When GaBNSb (Pmm2, No. 25) (at 6 GPa) is calculated with RPBE (remark: doubtful), the average band velocity magnitude at E_F is 7.952 10⁵ m/s.
We ran r2SCAN meta-GGA on YTlNi₂F₈ (I422, No. 97) and found that its magnetic moment per atom is 0.33 μB per atom.
We ran DFT-LDA on VIrSi (F-43m) and found that its isotropic aggregate V_P is 5.802 km s⁻¹, its polycrystalline transverse sound velocity is 2.858 km s⁻¹ and its Debye temperature Θ_D from the average sound velocity is 386.1 K.
We ran DFT-LDA on Ti₄MoC₂N₃ (R3m, No. 160) and found that its density of states N(E) averaged over approximately E_F ± 0.2 eV is 0.412 states/eV per atom.
Experimentally, GdCo12B6 (R-3m) has an ordered moment of 6.9 μB (for Gd, 4 K, neutron diffraction). We ran PBE+U on GdCo₁₂B₆ (R-3m, No. 166) and found that its maximum site-projected spin moment is 6.930 Bohr magnetons.
We ran PET-OMat-S (machine-learned potential) on Pt₂Ni₂GeSi₃ (Pm, No. 6) (+1.6% biaxial strain in the (001) plane, other dimensions held) and found that its E_strained − E_unstrained is 7.699 meV per atom and its direction-averaged in-plane stress σ_ip (positive for tension) is 5.231 GPa.
Experiment gives MoN (P63mc) a volume of 10.01 Å³/atom (diffraction). When delta3-molybdenum mononitride is calculated with r2SCAN meta-GGA, the volume per atom is 10.0 Å^3/atom.
In the lab, SnSe2 (P-3m1) shows a volume of 25.74 Å³/atom (diffraction). When 1T-tin(IV) selenide is calculated with PET-OMat-S+D3(BJ) (machine-learned potential), the volume per atom is 25.7 Å^3/atom.
When PtPb₂ (I4/mcm, No. 140) is calculated with PET-OMat-S (machine-learned potential), the elastic tensor component C44 is 7.46 GPa, the isotropic Poisson ratio (VRH) is 0.407, the isotropic aggregate V_P is 2.425 km s⁻¹, the polycrystalline transverse sound velocity is 0.961 km s⁻¹ and the Debye temperature Θ_D from the average sound velocity is 111.7 K.
Measurements on Ag3PO4 (P-43n) find a density of 6.37 g/cm³. We ran DFT (PBE) on silver(I) phosphate (Ag₃PO₄) (C2/c, No. 15) and found that its density is 6.009 g/cm^3, its mean distance to the closest neighbouring atom is 1.827 Å, its unit cell dimension a is 10.27 Å, its unit-cell parameter b is 4.998 Å, its cell length c is 10.07 Å and its β (conventional cell) is 116.5 deg.
We ran r2SCAN meta-GGA on a 2D sheet of thallous oxide (Tl₂O) and found that its E_vac − E_VBM is 5.01 eV.
We ran DFT (PBEsol) on Al₃PAs₂ (P3m1, No. 156) and found that its wavenumber of the lowest-lying optical phonon at the Brillouin zone centre (negative if imaginary) is 65.34 cm^-1, its mean high-frequency relative permittivity is 9.117, its directionally averaged long-wavelength refractive index is 3.019 and its birefringence n_∥ − n_⊥ relative to the optic axis is -0.005.
When AlInO₃ (R3c, No. 161) (on the lattice of ScInO3) is calculated with DFT (PBEsol), the calculated E_g^dir is 1.545 eV.
When aluminium niobate (AlNbO₄) (P-42₁m, No. 113) is calculated with DFT (PBEsol), the average electron effective mass is 2.35 m_0.
When a sheet of Zr4S5Te2Se is calculated with DFT (PBE) (remark: doubtful), the density of states N(E) averaged over approximately E_F ± 0.2 eV is 0.093 states/eV per atom.
When SnTiN₂ (Ima2, No. 46) is calculated with DFT (PBE) (remark: doubtful: it includes the strain energy of another functional's geometry), the ΔE_f is -0.61 eV per atom.